Nb3PtN (space group Pmmm) by r2SCAN -> ΔE_f -0.7 eV/atom
ordered Mg0.25Zn0.75Te (space group #25) by HSE06 (remark: doubtful: it includes the strain energy of another functional's geometry) -> ΔE_f -0.7 eV/atom
Y2CoNiB2N2 (space group #115) by PBEsol -> ΔE_f -1.2 eV/atom
Al3PAs2 (space group #119) by PBEsol+D3(BJ) -> ΔE_f -0.4 eV/atom
Rh2CuAl5 (space group #6) by PBEsol -> ΔE_f -0.5 eV/atom
TlHgRhI6 (space group #149) by r²SCAN-L -> ΔE_f -0.5 eV/atom
PtAu (space group #129) by SG4 -> ΔE_f 0.0 eV/atom
Heusler FeCo2Ge by optB88-vdW (remark: doubtful: it includes the strain energy of another functional's geometry) -> ΔE_f -0.1 eV/atom [experimental value: formation enthalpy = -46 kJ/mol (give or take 0.022, at 298 K, by direct synthesis calorimetry)]
SrMg2ZnGa (space group #107) by r2SCAN -> ΔE_f -0.3 eV/atom
KCuF2 (space group #122) by PBEsol -> ΔE_f -1.7 eV/atom
chalcostibite-type CuSbSe2 by r2SCAN -> ΔE_f -0.2 eV/atom [experimental value: formation enthalpy = -98.49 kJ/mol (powder, 298 K, EMF)]
LiGeP (space group #156) by MS2 -> ΔE_f -0.3 eV/atom
ZrNi2Sb (space group P63/mmc) by MACE-MPA-0 (machine-learned potential) -> ΔE_f -0.6 eV/atom
Ti3Se2S4 (space group C2/m) by LDA -> ΔE_f -1.4 eV/atom
HfOsP (space group #189) by HSE06 (remark: doubtful: it includes the strain energy of another functional's geometry) -> ΔE_f -1.0 eV/atom
CrSnO2 (space group P63/mmc) by LDA -> ΔE_f -1.7 eV/atom
Sc2InGaO6 (space group P-3m1) by MACE-MPA-0 (machine-learned potential) -> ΔE_f -2.6 eV/atom
ZrV2O4 (space group #74) by optPBE-vdW (remark: doubtful: it includes the strain energy of another functional's geometry) -> ΔE_f -2.7 eV/atom
Ga2AlP2As (space group #156) by PBEsol+D3(BJ) -> ΔE_f -0.3 eV/atom
AgMnSe2 (space group I-42d) by LDA (remark: not the ground state) -> ΔE_f -0.1 eV/atom
InGa3P3Sb (space group #6) by optPBE-vdW -> ΔE_f -0.2 eV/atom
CuHg2GaSe2S2 (space group #1) by PBEsol -> ΔE_f -0.4 eV/atom
BaGe3Si (space group #107) by r2SCAN -> ΔE_f -0.2 eV/atom
BaSrPtI (space group P21/m) by r²SCAN+SOC -> ΔE_f -1.3 eV/atom
YCuS2 (space group #113) by r2SCAN -> ΔE_f -1.6 eV/atom
MoSi5C6 (space group #156) by PBEsol -> ΔE_f -0.1 eV/atom
Ta2NbPd (space group #123) by r2SCAN -> ΔE_f -0.1 eV/atom
Na3InI5Cl (space group #1) by PBEsol -> ΔE_f -1.2 eV/atom
KAg3TiSe4 (space group P-43m) by r2SCAN -> ΔE_f -0.8 eV/atom
SrLa2InN (space group #123) by PET-OMat-S (machine-learned potential) -> ΔE_f -0.8 eV/atom
BaRu2P2 (space group #139) by PET-OMAD-S (machine-learned potential) -> ΔE_f -1.0 eV/atom
TaRuNiCu (space group #47) by MS0 -> ΔE_f -0.2 eV/atom